Simulation summary

DFT (r2SCAN) gives Al1 Pt1 Ru1 Ti1 (#119) a calculated band-gap energy of 0.0 eV.
MACE-MPA-0 (machine-learned potential) gives Co3 Ga2 (#123) (remark: without LO-TO splitting) a highest Γ-point phonon frequency of 230 1/cm.
revTPSS gives Mn1 O6 Pb1 Te1 (#149) (remark: not the ground state) a maximum spin magnetic moment on a single atom of 2.728 μ_B.
SG4 predicts that Nb2NiSb (P21/m) has a V/N of 17 Å3/atom.
DFT (r2SCAN) predicts that Ba1 Bi4 Ca3 H4 Mg4 (#107) has an elastic modulus C$_{13}$ of 23.21 GPa, an elastic modulus C$_{33}$ of 48.80 GPa, an elastic modulus C$_{44}$ of 23.37 GPa, a Poisson's ratio (Voigt–Reuss–Hill average) of 0.240, a longitudinal wave speed c$_{L}$ in a polycrystal of 3.555 km/s and a transverse elastic wave velocity in the polycrystal of 2.080 km/s.
DFT-PBEsol predicts that Cs1 Hg1 K1 Pb1 (#40) (remark: doubtful) has a static ε$_{r}$ of 23.
DFT (r2SCAN) predicts that Au2 Cu3 Pd3 (#65) (biaxially strained by +2% in the (001) plane) has a cell parameter a of 7.607 Å, a cell length b of 8.000 Å, a c-axis length of 3.822 Å, a density ρ of 12.91 g/cm^3, a mean nearest-neighbour distance of 2.666 Å and a minimum first-shell distance around Cu of 2.603 Å.
hybrid DFT (HSE06) gives Ag1 Ni2 Pt2 Ru3 (#107) a density of states within about 0.2 eV of the Fermi energy of 0.905 states/eV per atom.
hybrid DFT (HSE06) predicts that Cd3 S3 Se1 Sn1 (#123) (remark: doubtful: it includes the strain energy of another functional's geometry) has an E$_{form}$ of -0.5 eV per atom.
Experiment gives unstrained Ni1 Sb1 Y1 (F-43m) a volume of 20.96 Å³/atom (diffraction). PET-MAD-S 1.6 (machine-learned potential) predicts that Ni1 Sb1 Y1 (#216) (biaxially strained by -0.8% in the (001) plane) has a V/N of 21 Å3/atom.
HISS gives GdNi4Ga2Al (R-3m) a density of states within about 0.2 eV of the Fermi energy of 0.304 states/eV per atom, a spin polarization ratio near the Fermi energy of -26.66 % and a maximum spin magnetic moment on a single atom of 7.262 μ_B.
DFT (r2SCAN) predicts that Sn1 V1 (#191) has a cell parameter a of 5.439 Å, a c-axis length of 4.623 Å, a density ρ of 7.136 g/cm^3, a mean nearest-neighbour distance of 2.744 Å, a minimum first-shell distance around V of 2.720 Å and a distance from vanadium to the furthest atom in its first coordination sphere of 2.794 Å.
SCAN predicts that Co6 Ni1 Si2 Ta2 (#156) has a density of states within about 0.4 eV of the Fermi energy of 0.806 states/eV per atom.
DFT (LDA) gives cubic V$_{3}$Si (under uniaxial strain of +1.5% in the [111] direction) a density of states within about 0.2 eV of the Fermi energy of 1.505 states/eV per atom.
DFT (r2SCAN) predicts that Ca4 Cu5 Sn2 Zn1 (#38) has a density ρ of 5.574 g/cm^3, a mean nearest-neighbour distance of 2.784 Å, a cell parameter a of 8.815 Å, a cell length b of 5.539 Å, a c-axis length of 9.529 Å and an average distance from the Sn site to its 6 nearest neighbors of 2.773 Å.
DFT-PBEsol gives Se1 Te1 V6 (#143) (at a pressure of 6 GPa) a density of states within about 0.4 eV of the Fermi energy of 0.602 states/eV per atom.